Calculated properties

According to DFT (PBEsol), CrNi2Al in Fm-3m, #225 (remark: doubtful: the cell is unstable against strain in DFT) has a K_0 of 183 GPa. According to DFT-LDA, HfTiZr4Si4 in P4/m (+2% biaxial strain in the (001) plane) has a theoretical band gap of 0.00 eV. At the DFT (PBEsol) level, YFeB in P4/nmm, #129 (+1% biaxial strain in the (001) plane) (remark: doubtful) shows a total magnetic moment per atom of 0.21 Bohr magnetons per atom. According to r2SCAN meta-GGA, Rb2KCu3Bi2 in R-3m, #166 has a cell volume per atom of 31.7 Å³/atom. According to DFT (PBEsol), AuHgF5 in C2/m, #12 has a formation enthalpy of -1.05 eV per atom. According to DFT (PBEsol), Fe4Co3Pt2 in Imm2, #44 has a cell volume per atom of 12.0 Å³/atom. According to PET-OMAD-S (machine-learned potential), wurtzite-stannite CZGSe (+1.6% biaxial strain in the (100) plane) has a cell volume per atom of 21.8 Å³/atom. In the lab, unstrained Cu2ZnGeSe4 (I-42m) shows a volume of 21.73 Å³/atom (diffraction). According to SevenNet-l3i5 (machine-learned potential), BaCo2Ga5 in Immm, #71 (remark: without LO-TO splitting) has a maximum zone-center phonon frequency (no LO-TO splitting) of 290 cm^-1. At the rVV10 level, Zr2TaS5Te in Cm, #8 (-0.5% biaxial strain in the (001) plane) shows a strain energy per atom of 0.463 meV atom⁻¹ and an average in-plane stress (tensile positive) of -0.645 GPa. According to DFT (PBEsol), CaPtO3 in P63/mmc, #194 has a harmonic mean of the directional hole effective masses of 1.602 m_e. According to AM05, Y4Sb3Se in Pmm2, #25 has a density of states within about 0.2 eV of the Fermi energy of 0.356 states/eV per atom. According to PET-OMat-S (machine-learned potential), BaMoS4 in I41/a (+2.4% biaxial strain in the (001) plane, other dimensions held) has a strain energy per atom of 6.205 meV atom⁻¹ and an average in-plane stress (tensile positive) of 1.342 GPa. According to PBEsol+DMFT, CoNi in P4/nmm, #129 has a largest long-lived d-shell local moment in the paramagnetic state of 0.930 μ_B, a highest instantaneous on-site magnetic moment of the d electrons of 1.658 μ_B and a quasi-particle mass in units of the bare band mass of 2.377. At the DFT (PBEsol) level, LiNbIrAl in P-42m, #111 (+0.8% biaxial strain in the (100) plane) shows a density of states within about 0.4 eV of the Fermi energy of 0.263 states/eV per atom, a strain energy per atom of 1.360 meV atom⁻¹ and an average in-plane stress (tensile positive) of 1.837 GPa. According to DFT (PBEsol), LiCaFeO3 in C2 (remark: doubtful: it relaxed to a cell whose proportions differ from the given one's by over 8%) has a formation enthalpy of -2.03 eV per atom. According to r2SCAN meta-GGA, MoCo4Ni3 in I4/mmm, #139 (at 6 GPa) has a density of states within about 0.2 eV of the Fermi energy of 0.968 states/eV per atom, an electron spin polarization in an energy window around E_F of -34.45 % and a largest single-site spin moment (m_max) of 1.500 μ_B. According to HSE06 hybrid DFT, LiSc2CSn in P4/mmm, #123 (remark: doubtful: it includes the strain energy of another functional's geometry) has a formation enthalpy of -0.54 eV per atom. According to r2SCAN meta-GGA, Li2CaGeSe4 in I-42m has a cell volume per atom of 23.2 Å³/atom. According to EV93, RbMnVF6 in P312, #149 has a total magnetic moment per atom of 0.78 Bohr magnetons per atom. According to DFT (PBEsol), Au2Ni2SnBi in Cmcm, #63 has a cell volume per atom of 18.0 Å³/atom. At the AM05 level, Rh2Al3 in Fddd, #70 (remark: doubtful: it includes the strain energy of another functional's geometry) shows a formation enthalpy of -0.83 eV per atom. According to rSCAN, CsBaTeF in P4/nmm, #129 (remark: doubtful: it includes the strain energy of another functional's geometry) has a formation enthalpy of -2.32 eV per atom. At the HSE06 hybrid DFT level, hafnium germanate in I-4m2, #119 shows a theoretical band gap of 4.78 eV. At the r2SCAN meta-GGA level, Ba2Ag4Sn3Bi in P-4m2 shows a cell volume per atom of 27.5 Å³/atom. According to SCAN+rVV10, IrNi2Si4 in R-3m, #166 has a formation enthalpy of -0.48 eV per atom. According to r2SCAN meta-GGA, Fe4CoNi15 in P4/mmm, #123 has a total magnetic moment per atom of 1.28 Bohr magnetons per atom. At the DFT (PBEsol) level, La3CuSnSe7 in P63, #173 shows a harmonic mean of the directional hole effective masses of 0.424 m_e. At the DFT (PBEsol) level, tetragonal double perovskite strontium zinc tungstate shows a strong optical absorption onset E_onset at 10 μm⁻¹ of 3.306 eV, a spectral reflectance at 589 nm of 18.06 %, a refractive index n (λ = 589 nm) of 2.478, a k at 589 nm of 0.000, a refractive index n (λ = 193 nm) of 2.189 and a k at 193 nm of 0.606. At the DFT-LDA level, manganese(II) hexafluorotitanate in Fm-3m, #225 shows a polycrystalline shear modulus in the Voigt-Reuss-Hill approximation of 31.20 GPa, a Young's modulus (Voigt–Reuss–Hill average) of 84.70 GPa, a C11 of 229.4 GPa, a C12 of 34.01 GPa, a C44 of 10.83 GPa and a largest single-site spin moment (m_max) of 4.458 μ_B. At the DFT (PBEsol) level, CuMoSe4 in P-1, #2 (P-1 order with 0% unlike pairs) shows a unit cell dimension a of 5.326 Å, a lattice parameter b of 6.245 Å, a c-axis length of 7.046 Å, a density of 6.774 g/cm³ and an avg. NN distance r_NN of 2.431 Å. At the r2SCAN+SOC level, Y2TaNbSn2 in P-4m2 (+4.5% shear strain between [110] and [001]) shows a theoretical band gap of 0.00 eV. According to r2SCAN+rVV10, Hf3S5Te in P3m1 (+4.5% shear strain between [11-20] and [0001]) has a density of states within about 0.2 eV of the Fermi energy of 0.188 states/eV per atom.